{"compound": "Ag3BiTe4", "space_group": "C2/m", "system": "neutral Te vacancy (next to 4 Ag and 2 Bi), 24-atom cell, from the pure elements", "method": "LDA", "remark": "doubtful: it includes the strain energy of another functional's geometry", "defect formation enthalpy ΔHf [eV]": 1.5}
{"compound": "Ba1 Ga4 Pt2 Rh1", "space_group": "R-3m", "system": "palladium incorporated on the rhodium sublattice (PdRh), 1-in-4 replacement", "method": "AM05", "remark": "doubtful: it includes the strain energy of another functional's geometry", "substitution energy [eV]": 0.0}
{"compound": "O2 Ta1", "space_group": "I41/a", "system": "vanadium incorporated on the tantalum sublattice, 1-in-8 replacement", "lab value": "O2 Ta1 (P42/mnm): band gap 0.3 eV (film, spectroscopic ellipsometry)", "method": "vdW-DF-cx", "remark": "doubtful: the moment doesn't fit the electron count, so bands are partly filled on this k-mesh", "calculated widest DOS gap near the Fermi level EF [eV]": 1.810, "calculated energy gap between occupied and unoccupied states [eV]": 0.000}
{"compound": "ZnSn2Bi", "space_group": "R3m", "system": "(11-20) surface, 4.4 Å film", "method": "PBEsol", "remark": "doubtful", "WF [eV]": 4.2}
{"compound": "Ir3 Ti2 Zr3", "space_group": "P63/mcm", "system": "neutral iridium vacancy (VIr), supercell of 32 atoms", "method": "r²SCAN", "density of states N(E) averaged over approximately EF ± 0.4 eV [states/eV per atom]": 0.988}
{"compound": "Mg4 Sr1 Y3", "space_group": "P4/mmm", "system": "lithium incorporated on the magnesium sublattice (LiMg), 1-in-16 replacement", "method": "HSE06", "remark": "doubtful: it includes the strain energy of another functional's geometry", "substitution energy [eV]": 0.5}
{"compound": "Ge2 Mn3", "space_group": "R-3m", "system": "(10-11) facet, t_film = 12.6 Å", "method": "PBEsol", "remark": "doubtful: the cells may be in different spin or electronic states, so their differences needn't come from the stated change", "density of states N(E) averaged over approximately EF ± 0.2 eV [states/eV per atom]": 0.786, "spin polarization ratio near the Fermi energy [%]": 3.02, "maximum local spin moment [μB]": 2.158}
{"compound": "Pb5 S3 Se2", "space_group": "C2/m", "system": "(1 1 0) facet, t_film = 8.0 Å", "method": "HSE06", "average nearest-neighbor distance ⟨dNN⟩ [Å]": 2.738, "slab thickness between the outermost nuclei [Å]": 6.907, "minimum interatomic distance [Å]": 2.650}